[PBE] rhombohedral CdNiO2 (space group R-3m, no. 166), +2.4% (0001) biaxial strain: unit cell dimension a = 3.248 Å, lattice parameter c = 15.24 Å, volumetric mass density = 7.266 g/cm^3, nearest-neighbor distance averaged over all atoms = 2.218 Å, shortest Ni–X distance (X in the first shell) = 2.166 Å, longest center-to-vertex distance in the Ni coordination polyhedron = 2.166 Å
[PBE] cubic PtIn2 (space group Fm-3m, no. 225): unit cell dimension a = 6.479 Å, volumetric mass density = 10.37 g/cm^3, nearest-neighbor distance averaged over all atoms = 2.806 Å [expt.: a = 6.353 Å (fluorite), density = 10.94 g/cm³ (damiaoite, given as specific gravity)]
[rev-vdW-DF2] laitakarite (Bi4Se3): unit cell dimension a = 4.302 Å, lattice parameter c = 40.20 Å, volumetric mass density = 8.293 g/cm^3, nearest-neighbor distance averaged over all atoms = 2.977 Å [expt.: a = 4.27, c = 40 Å (hexagonal axes, R-3m, single crystal, X-ray diffraction)]
[PBE] tetragonal CoPtAl2 (space group P4/mmm, no. 123), +2% (001) biaxial strain: unit cell dimension a = 3.062 Å, lattice parameter c = 5.770 Å, volumetric mass density = 9.452 g/cm^3, nearest-neighbor distance averaged over all atoms = 2.573 Å, shortest Co–X distance (X in the first shell) = 2.542 Å, longest center-to-vertex distance in the Co coordination polyhedron = 2.542 Å
[PBE] tetragonal YInN2 (space group P4/nmm, no. 129), +0.75% (001) biaxial strain: unit cell dimension a = 3.469 Å, lattice parameter c = 9.364 Å, volumetric mass density = 6.829 g/cm^3, nearest-neighbor distance averaged over all atoms = 2.292 Å, shortest N–X distance (X in the first shell) = 2.231 Å, longest center-to-vertex distance in the N coordination polyhedron = 2.454 Å
[r2SCAN] monoclinic HfZrTi2O8 (space group C2/m, no. 12), +0.5% (100) biaxial strain: unit cell dimension a = 9.374 Å, b = 6.254 Å, lattice parameter c = 4.741 Å, volumetric mass density = 5.896 g/cm^3, nearest-neighbor distance averaged over all atoms = 1.992 Å, shortest Hf–X distance (X in the first shell) = 2.056 Å
[PBEsol] alpha-NiS (space group P63/mmc, no. 194), ε_[1-100] = -1%, uniaxial: unit cell dimension a = 3.386 Å, lattice parameter c = 5.086 Å, volumetric mass density = 5.920 g/cm^3, nearest-neighbor distance averaged over all atoms = 2.326 Å, shortest S–X distance (X in the first shell) = 2.326 Å, longest center-to-vertex distance in the S coordination polyhedron = 2.345 Å [expt.: unstrained NiS (NiAs type, P63/mmc): a = 3.43, c = 5.34 Å (high-temperature form), density = 5.5 g/cm³]
[PBE] monoclinic Pb5CdTe6 (space group C2/m, no. 12), ε_[010] = +4.5%, uniaxial: unit cell dimension a = 23.37 Å, b = 4.803 Å, lattice parameter c = 7.869 Å, volumetric mass density = 7.602 g/cm^3, nearest-neighbor distance averaged over all atoms = 3.175 Å, shortest Cd–X distance (X in the first shell) = 3.046 Å
[PBE] tetragonal Au2Bi5 (space group I4/mmm, no. 139), pressurized to 8 GPa: unit cell dimension a = 3.576 Å, lattice parameter c = 27.21 Å, volumetric mass density = 13.74 g/cm^3, nearest-neighbor distance averaged over all atoms = 3.128 Å, average nearest-neighbor distance at the 12-coordinate Bi site = 3.349 Å
[PBE] monoclinic ordered Ge0.5Si0.5O2 (space group C2, no. 5), -1.2% (001) biaxial strain: unit cell dimension a = 4.984 Å, b = 8.878 Å, lattice parameter c = 8.566 Å, volumetric mass density = 2.887 g/cm^3, nearest-neighbor distance averaged over all atoms = 1.657 Å, shortest Ge–X distance (X in the first shell) = 1.742 Å
[PBE+U] monoclinic Ca2FeCoO5 (space group Cc, no. 9): unit cell dimension a = 15.95 Å, b = 5.614 Å, lattice parameter c = 5.366 Å, ∠(a, c) of the conventional cell = 109.6 °
[PBE] orthorhombic YMnGe3 (space group Cmmm, no. 65): unit cell dimension a = 4.136 Å, b = 22.41 Å, lattice parameter c = 4.146 Å
[PBE+U] orthorhombic CsB2VO6 (space group Pmn21, no. 31): unit cell dimension a = 7.401 Å, b = 4.534 Å, lattice parameter c = 9.342 Å
[r2SCAN+D3(BJ)] orthorhombic HgO: unit cell dimension a = 6.686 Å, b = 5.492 Å, lattice parameter c = 3.534 Å, volumetric mass density = 11.09 g/cm^3, nearest-neighbor distance averaged over all atoms = 2.057 Å, shortest interatomic distance involving Hg = 2.057 Å [expt.: a = 6.612, b = 5.52, c = 3.521 Å (on the paper's own axes), density = 11.1 g/cm³ (montroydite, orthorhombic, 277 K)]
[PBEsol] tetragonal Cu2Mn2AsSb (space group P4mm, no. 99), ε_[001] = -2.4%, uniaxial (remark: not the ground state): unit cell dimension a = 3.846 Å, lattice parameter c = 6.170 Å, volumetric mass density = 7.891 g/cm^3, nearest-neighbor distance averaged over all atoms = 2.537 Å, shortest Mn–X distance (X in the first shell) = 2.464 Å, longest center-to-vertex distance in the Mn coordination polyhedron = 2.795 Å
[PBE] trigonal Ba3CdTa2O9 (space group P-3m1, no. 164), -0.75% (0001) biaxial strain: unit cell dimension a = 5.906 Å, lattice parameter c = 7.403 Å, volumetric mass density = 7.652 g/cm^3, nearest-neighbor distance averaged over all atoms = 2.193 Å, shortest Ba–X distance (X in the first shell) = 2.929 Å, longest center-to-vertex distance in the Ba coordination polyhedron = 3.066 Å [expt.: unstrained Ba3CdTa2O9 (P-3m1): a = 5.871, c = 7.242 Å (powder XRD)]
[PBE] CoPb3Sb (space group P42/mnm): unit cell dimension a = 11.38 Å, lattice parameter c = 3.999 Å
[PBE] orthorhombic Ni3Sb, ε_[001] = +2%, uniaxial: unit cell dimension a = 4.259 Å, b = 5.291 Å, lattice parameter c = 4.635 Å, volumetric mass density = 9.469 g/cm^3, nearest-neighbor distance averaged over all atoms = 2.603 Å, shortest Ni–X distance (X in the first shell) = 2.600 Å [expt.: Ni3Sb (Pmmn): a = 4.301, b = 5.35, c = 4.526 Å (diffraction, on the paper's own axes)]
[r2SCAN] cubic Ca3Au8 (space group Im-3m, no. 229), pressurized to 3 GPa: unit cell dimension a = 9.816 Å, volumetric mass density = 11.91 g/cm^3, nearest-neighbor distance averaged over all atoms = 2.830 Å, shortest Ca–X distance (X in the first shell) = 3.073 Å, longest center-to-vertex distance in the Ca coordination polyhedron = 3.490 Å, relative volume change = -4.133 %
[PBEsol] monoclinic PdNi3Si4 (space group Pm, no. 6), ε_[001] = +1.2%, uniaxial: unit cell dimension a = 5.246 Å, b = 3.327 Å, lattice parameter c = 5.762 Å, volumetric mass density = 6.520 g/cm^3, nearest-neighbor distance averaged over all atoms = 2.301 Å, shortest Pd–X distance (X in the first shell) = 2.360 Å
[PBEsol] rhombohedral MoNi (space group R-3m, no. 166): unit cell dimension a = 2.642 Å, lattice parameter c = 12.96 Å, volumetric mass density = 9.838 g/cm^3, nearest-neighbor distance averaged over all atoms = 2.642 Å
[PBEsol] monoclinic Co2AgCu2 (space group C2/m, no. 12): unit cell dimension a = 8.019 Å, b = 3.520 Å, lattice parameter c = 5.844 Å, volumetric mass density = 9.667 g/cm^3, nearest-neighbor distance averaged over all atoms = 2.494 Å, ∠(a, c) of the conventional cell = 132.7 °
[PBE] orthorhombic WTiO4 (space group Cmmm, no. 65): unit cell dimension a = 6.685 Å, b = 6.925 Å, lattice parameter c = 2.875 Å, volumetric mass density = 7.378 g/cm^3, nearest-neighbor distance averaged over all atoms = 1.992 Å, shortest O–X distance (X in the first shell) = 1.974 Å
[PBEsol] HgZnS2 (space group P3m1): unit cell dimension a = 3.948 Å, lattice parameter c = 6.580 Å, volumetric mass density = 6.173 g/cm^3, nearest-neighbor distance averaged over all atoms = 2.378 Å
[PBE] orthorhombic HfTaTi2Si4 (space group Pmm2, no. 25), pressurized to 9 GPa: unit cell dimension a = 3.608 Å, b = 7.489 Å, lattice parameter c = 4.390 Å, volumetric mass density = 7.945 g/cm^3, nearest-neighbor distance averaged over all atoms = 2.573 Å, shortest Ti–X distance (X in the first shell) = 2.538 Å
[PBE] orthorhombic HoFeCrSi2 (space group Pbcm, no. 57): unit cell dimension a = 7.819 Å, b = 7.316 Å, lattice parameter c = 5.237 Å
[PBE+D3(BJ)] AuCu3O8 (space group Amm2), at 8 GPa: unit cell dimension a = 8.627 Å, b = 2.904 Å, lattice parameter c = 9.374 Å, volumetric mass density = 7.291 g/cm^3, nearest-neighbor distance averaged over all atoms = 1.915 Å, relative volume change = -10.89 %
[r2SCAN] tetragonal Cd2ZnS3 (space group I-4m2, no. 119): unit cell dimension a = 4.018 Å, lattice parameter c = 17.35 Å, volumetric mass density = 4.581 g/cm^3, nearest-neighbor distance averaged over all atoms = 2.449 Å, shortest Cd–X distance (X in the first shell) = 2.533 Å, longest center-to-vertex distance in the Cd coordination polyhedron = 2.536 Å
[PBEsol] rhombohedral GaAlO3 (space group R3c, no. 161), ε_[1-100] = -1%, uniaxial: unit cell dimension a = 4.855 Å, lattice parameter c = 13.23 Å, volumetric mass density = 5.303 g/cm^3, nearest-neighbor distance averaged over all atoms = 1.879 Å, shortest O–X distance (X in the first shell) = 1.869 Å, longest center-to-vertex distance in the O coordination polyhedron = 2.097 Å
[rev-vdW-DF2] CdI2-type FeBr2: unit cell dimension a = 3.674 Å, lattice parameter c = 6.214 Å, volumetric mass density = 4.930 g/cm^3, nearest-neighbor distance averaged over all atoms = 2.602 Å, shortest Br–X distance (X in the first shell) = 2.602 Å, longest center-to-vertex distance in the Br coordination polyhedron = 2.602 Å [expt.: a = 3.74, c = 6.17 Å (CdI2 type), density = 4.636 g/cm³ (298 K)]
[PBE] Cu5Ge2 (space group R-3m), -2.4% biaxial strain in the (0001) plane: unit cell dimension a = 4.028 Å, lattice parameter c = 20.43 Å, volumetric mass density = 8.035 g/cm^3, nearest-neighbor distance averaged over all atoms = 2.468 Å, shortest Ge–X distance (X in the first shell) = 2.460 Å, longest center-to-vertex distance in the Ge coordination polyhedron = 2.898 Å
[PBEsol] hexagonal VMoN2 (space group P-6m2, no. 187), +1% (0001) biaxial strain: unit cell dimension a = 2.807 Å, lattice parameter c = 10.84 Å, volumetric mass density = 7.850 g/cm^3, nearest-neighbor distance averaged over all atoms = 2.095 Å, shortest N–X distance (X in the first shell) = 2.057 Å, longest center-to-vertex distance in the N coordination polyhedron = 2.168 Å